DFT results

- CuSbS (space group Pnma), (100) surface: r²SCAN+rVV10 workfunction 4.6 eV
- Rh3ZnAl2 (space group P4/mmm): r2SCAN computed E_gap 0.0 eV
- stannite CuZn2InSe4: r2SCAN (remark: no self-trapped carrier was found) EST(h⁺) 0.00 eV
- RbO2 (space group Immm, orthorhombic): r2SCAN relative area of the {001} form in the equilibrium morphology 35.2 %
- rutile GeO2 (space group P42/mnm): LDA formation energy from the elements -2.0 eV per atom; vs lab value: formation enthalpy -580.1 kJ/mol (298.15 K)
- HfCuGe2 (space group P4/nmm, tetragonal): r2SCAN atomic volume 16 Å3/atom
- Cu2ZrTe3(1 0 0) surface (space group C2/m, monoclinic): r²SCAN+rVV10 E_surf 0.4 J m⁻²
- ordered Mg0.8Hg0.2S (space group Cmc2_1, orthorhombic): DD-RSH-CAM computed band gap energy Eg from DD-RSH-CAM 4.23 eV